r2SCAN+rVV10 predicts that ordered In0.4Ga0.6As in R3m, no. 160 (remark: doubtful: it includes the strain energy of another functional's geometry) has a ΔHf of -0.36 eV/atom.
PBE predicts that MgCr2O4 in I4_1/amd, no. 141 has a largest on-site spin moment of 2.744 μ_B. As measured, it has an ordered moment of 1.63 μB (for Cr, neutron powder diffraction).
PBE gives ZrMoN2 in R-3m (-0.75% biaxial strain in the (10-10) plane) a near-Fermi-level density of states (DOS, window half-width ≈ 0.2 eV) of 0.551 states/eV per atom, a ⟨vF⟩ of 4.599 10⁵ m/s and an avg. in-plane stress (+ = tension) of -2.819 GPa.
PBEsol predicts that NbW3CrN5 in P3m1, no. 156 (-1.5% (0001) biaxial strain, out-of-plane dimension fixed) has a near-Fermi-level density of states (DOS, window half-width ≈ 0.2 eV) of 0.544 states/eV per atom and an electron spin polarization in an energy window around EF of 11.76 %.
PBEsol predicts that GeTi3O8 in C222 has a density of 4.253 g/cm³, an average nearest-neighbor distance of 1.908 Å, a lattice constant a of 5.293 Å, a cell parameter along the b axis of 9.596 Å, a c-axis lattice parameter of 5.292 Å and an average nearest-neighbor distance at the 6-coordinate Ge site of 1.899 Å.
PET-MAD-S 1.6 (machine-learned potential) gives tetragonal rutile SnO2 (+2% equibiaxial strain in (001)) a volume of 12.4 A^3/atom. When unstrained SnO2 (P42/mnm) is measured, the volume is 11.92 Å³/atom (diffraction).
GFN1-xTB (tight binding) predicts that Sn2Si3Ge5 in R3m (+1.5% uniaxial strain along [0001], other dimensions held) has an E_strained − E_unstrained of 2.157 meV/atom and a uniaxial stress (+ tensile, − compressive) of 1.805 GPa.
r2SCAN gives alpha-Ag3VO4 a smallest first-neighbour distance of oxygen of 1.725 Å and a maximum first-shell O–neighbour separation r_max of 1.740 Å.